We ran r2SCAN+rVV10 on YScAl2N4 (Pmm2) and found that its reciprocal of the direction-averaged inverse hole effective mass is 0.424 mₑ.
When ReNiGe (F-43m) is calculated with MACE-MPA-0 (machine-learned potential) (remark: without LO-TO splitting), the maximum zone-center phonon frequency (no LO-TO splitting) is 194 cm⁻¹.
When SrMg2CaH8 (P-3m1) (on the lattice of SrMg2FeH8) is calculated with optB88-vdW, the theoretical minimum direct band gap is 1.120 eV.
When HfTa3Al2C2 (P3m1) is calculated with MACE-MPA-0 (machine-learned potential), the bulk modulus is 186 GPa.
We ran DFT (PBEsol) on TiSi6C7 (R3m) (-1.5% biaxial strain in the (0001) plane) and found that its unit-cell edge length a is 3.057 Å, its lattice constant c is 54.08 Å, its density is 3.419 g/cc, its mean nearest-neighbour distance is 1.880 Å, its shortest center-to-vertex distance in the Ti coordination polyhedron is 1.965 Å and its maximum first-shell Ti–neighbour separation r_max is 2.056 Å.
We ran DFT (PBEsol) on B2 MnPd (+1% biaxial strain in the (001) plane) (remark: doubtful: the cells may differ in a second way, such as a distortion that only some of them made, so their differences needn't come from the stated change) and found that its largest local spin magnetic moment μ_spin is 3.756 μ_B. In experiments on unstrained MnPd (CuAuI type, P4/mmm), the ordered moment is 4.4 μB (for Mn, 298 K, neutron diffraction).
When Sr2NbTiO6 (P4/mmm) is calculated with DFT (PBEsol), the heat of formation is -3.14 eV/atom.
When 211 MAX phase Zr2AlC (-0.5% uniaxial strain along [0001]) is calculated with DFT (r2SCAN), the density of states within about 0.2 eV of the Fermi energy is 0.314 states/eV per atom, the strain energy is 0.290 meV/atom and the axial stress under uniaxial loading (tensile positive) is -1.075 GPa.
We ran DFT (PBEsol) on Na2Ag2SeTe (P4mm) (remark: doubtful: it includes the strain energy of another functional's geometry) and found that its heat of formation is -0.56 eV/atom.
When B2 ZrRu (at 3 GPa) is calculated with MACE-MPA-0 (machine-learned potential), the mean atomic volume is 17.3 A^3/atom. In experiments on ZrRu (Pm-3m) at ambient pressure, the volume is 17.21 Å³/atom (diffraction).
We ran r2SCAN+D3(BJ) on Ge5C3 (P-43m) and found that its mean atomic volume is 14.4 A^3/atom.
When In8TeSeS6 (Cm) (-1.5% biaxial strain in the (010) plane) is calculated with DFT (r2SCAN), the reciprocal of the direction-averaged inverse hole effective mass is 0.805 mₑ.
We ran SCAN on TaC (F-43m) and found that its density of states within about 0.2 eV of the Fermi energy is 0.314 states/eV per atom and its average Fermi velocity is 7.688 10⁵ m/s.
When rock-salt aluminum arsenide (Fm-3m) is calculated with DFT (PBE), the mean atomic volume is 18.7 A^3/atom. In experiments on AlAs (F-43m), the volume is 22.67 Å³/atom (diffraction).
When Ba4FeNiO8 (Pc) (+2.25% biaxial strain in the (001) plane, other dimensions held) is calculated with HSEsol, the largest local spin magnetic moment μ_spin is 2.984 μ_B.
We ran GLLB-SC on CdHgS2 (Cm) (+1% uniaxial strain along [100]) and found that its reciprocal of the direction-averaged inverse hole effective mass is 0.257 mₑ.
We ran MACE-MPA-0 (machine-learned potential) on InBiC3N6 (R3c) and found that its heat of formation is 0.03 eV/atom.
We ran DFT (PBEsol) on CuIn (Pm-3m) (on the lattice of AgIn) and found that its density of states within about 0.2 eV of the Fermi energy is 0.449 states/eV per atom and its average Fermi velocity is 11.02 10⁵ m/s.
We ran DFT (PBE) on CdSe (P63/mmc) (remark: without LO-TO splitting) and found that its maximum zone-center phonon frequency (no LO-TO splitting) is 149 cm⁻¹.
When Mg2Ti3O8 (P63mc) (-1.5% uniaxial strain along [0001]) is calculated with rigid-ion Morse (force field), the strain energy is 1.118 meV/atom and the axial stress under uniaxial loading (tensile positive) is -2.124 GPa.
We ran RPBE on YAl2GaN4 (Cmmm) (+4.5% biaxial strain in the (010) plane) and found that its reciprocal of the direction-averaged inverse hole effective mass is 0.717 mₑ.
When K2CaC2O6 (R-3m) (-1.5% biaxial strain in the (0001) plane) is calculated with DFT (r2SCAN) (remark: doubtful), the reciprocal of the direction-averaged inverse hole effective mass is 2.186 mₑ.
We ran DFT (PBE) on Zr3CN2 (C2/m) (+1.8% shear strain between [001] and [010]) and found that its mean nearest-neighbour distance is 2.295 Å, its shortest center-to-vertex distance in the Zr coordination polyhedron is 2.285 Å and its maximum first-shell Zr–neighbour separation r_max is 2.363 Å.
When Ni4SiGeO8 (F-43m) (-4.5% biaxial strain in the (001) plane) is calculated with DFT (PBE) (remark: doubtful), the electron effective mass is 0.98 mₑ.
We ran SCAN on In3Ga2Al3N8 (Pm) and found that its reciprocal of the direction-averaged inverse hole effective mass is 0.518 mₑ.
We ran GW (G₀W₀@PBE) on MgPbSSe (P3m1) and found that its theoretical minimum direct band gap is 2.678 eV.
When Hg3Zn (Pm-3m) is calculated with DFT (PBE), the density of states within about 0.2 eV of the Fermi energy is 0.300 states/eV per atom and the average Fermi velocity is 13.49 10⁵ m/s.
When LaLuAl2O6 (Imm2) is calculated with DFT (PBE), the mean atomic volume is 10.7 A^3/atom.
We ran DFT (PBE) on GeC2O6 (C2) and found that its density is 3.826 g/cc, its mean nearest-neighbour distance is 1.431 Å, its unit-cell edge length a is 8.200 Å, its b lattice parameter is 4.128 Å, its lattice constant c is 4.942 Å and its β (conventional cell) is 91.25 degrees.
When Ru4GeV (P-6) is calculated with DFT (PBE), the heat of formation is 0.03 eV/atom.
When Hf2Ge2SeS (P4mm) is calculated with DFT (PBE) (remark: doubtful), the density of states within about 0.2 eV of the Fermi energy is 0.118 states/eV per atom.
When Li2ZnSnS4 (I-42m) is calculated with MACE-MPA-0 (machine-learned potential), the Voigt–Reuss–Hill shear modulus is 20.22 GPa, the Hill-averaged Young's modulus is 52.01 GPa, the ΔE (vs. I-4 phase) is 10.89 meV/atom, the polycrystalline Poisson's ratio ν (Hill average) is 0.286, the longitudinal wave velocity of the polycrystalline aggregate is 4.646 km s⁻¹ and the polycrystalline shear wave velocity is 2.543 km s⁻¹.